compound; space group; case; method; result; measured
Mo₃Te₅Se; R3, No. 146; -; rVV10; calculated smallest direct gap 0.320 eV; -
ZrTi₂Sr₃O₉; P3̄m1, No. 164; -; PBEsol; calculated smallest direct gap 2.396 eV; -
Al₃Ga₅P₈; P3m1, No. 156; -; PBEsol+D3(BJ); calculated smallest direct gap 1.521 eV; -
SnNaAs; P6₃mc, No. 186; -; r²SCAN+D3(BJ); calculated smallest direct gap 0.892 eV; smallest direct gap = 0.76 eV (powder, diffuse reflectance)
MgLiNaS₂; P3m1, No. 156; -; HSE06; calculated smallest direct gap 3.992 eV; -
SnPbNa₂Cl₆; R3, No. 146; ε_[0001] = -2%, uniaxial; PBE0; calculated smallest direct gap 5.117 eV; -
CaSbS₂Br; C2/m, No. 12; -; rev-vdW-DF2; calculated smallest direct gap 1.728 eV; -
GaB3N2As2; Imm2; -; HSE06+D3(BJ); calculated smallest direct gap 1.964 eV; -
Al₃AsSb₂; P3m1, No. 156; -; MGGAC; calculated smallest direct gap 1.658 eV; -
silicon(IV) selenide; P3₂21, No. 154; -; TASK; calculated smallest direct gap 2.808 eV; -
schiavinatoite (BNbO₄); -; -; mBJ; calculated smallest direct gap 3.471 eV; -
Al2CO; R-3m; +2.25% biaxial strain in the (10-10) plane, other dimensions held; GW (G0W0 from r²SCAN); calculated smallest direct gap 1.855 eV; -
CdI2-type silicon(IV) sulfide; P3̄m1, No. 164; ε_[112̄0] = +0.5%, uniaxial; r²SCAN+D3(BJ); calculated smallest direct gap 2.325 eV; -
Pb2ZrTiO6; Cm; -; HISS; "calculated smallest direct gap 4.438 eV; hole mass (harmonic mean over directions) 0.553 m_e; shear modulus (Hill average) 46.68 GPa; Young's modulus (Hill average) 124.3 GPa; Poisson's ratio (Hill average) 0.332; longitudinal speed of sound in a polycrystal 4.832 km/s"; PbZr0.5Ti0.5O3 (alloy): shear modulus = 30 GPa (ceramic, sample possibly porous)
Ga₂Cu₂STe₃; C2, No. 5; biaxial ε∥ = +1%, (001) plane; DSH+SOC; calculated smallest direct gap 1.540 eV; -
Tl₂PdF₆; Fm3̄m, No. 225; ε_[110] = -0.75%, uniaxial; HSE06; calculated smallest direct gap 3.054 eV; -
TlNaS; P3m1, No. 156; -; QSGW; calculated smallest direct gap 2.982 eV; -
Sn3Si5; R3m; -; HSE06; calculated smallest direct gap 0.578 eV; -
Zn₃MgNa₂Rb₂As₄; Fmm2, No. 42; P = 3 GPa; HSE06; calculated smallest direct gap 1.203 eV; -
ZnSb2; Pna21; -; HSE06; calculated smallest direct gap 1.329 eV; -
CaRbCsBrI₃; Imm2, No. 44; at the lattice parameters of CsRbCaClI₃; HSE06; calculated smallest direct gap 4.955 eV; -
Cd₄Mg₂S₃Se₃; P3m1, No. 156; P = 1.5 GPa; B3PW91; calculated smallest direct gap 2.459 eV; -
lanthanum dititanate; C2/m, No. 12; -; OFR2; calculated smallest direct gap 4.217 eV; La2Ti2O7 (monoclinic perovskite, P21): band gap = 3.8 eV
C₆H₄ClNO₂; P1, No. 1; P = 2 GPa; HSE06+D3(BJ); calculated smallest direct gap 4.397 eV; -
HgCa₂O₃; R3̄m, No. 166; -; HSE06; "calculated smallest direct gap 4.015 eV; hole mass (harmonic mean over directions) 1.125 m_e"; -
sodium hexafluorobismuthate; R3̄, No. 148; -; r2SCAN; calculated smallest direct gap 3.729 eV; -
Mg₂BaSb₂O₈; R3̄, No. 148; -; GW (G0W0 from HSE06); calculated smallest direct gap 5.128 eV; -
ZnMg₃O₄; Cmmm, No. 65; biaxial ε∥ = -2%, (001) plane; GW (G0W0 from HSE06); calculated smallest direct gap 6.856 eV; -
LaAuOS; P4/nmm; -; PBEsol; calculated smallest direct gap 0.395 eV; -
LiK₃Cs₂F₆; C2, No. 5; -; HSE06; calculated smallest direct gap 7.279 eV; -
Sr3Sc2O6; I4/mmm; -; HSE06; calculated smallest direct gap 4.028 eV; -
PbZr₃Sr₄O₁₂; Im3̄m, No. 229; at the lattice parameters of Ba₄Zr₃PbO₁₂; evGW0@PBEsol; calculated smallest direct gap 3.706 eV; -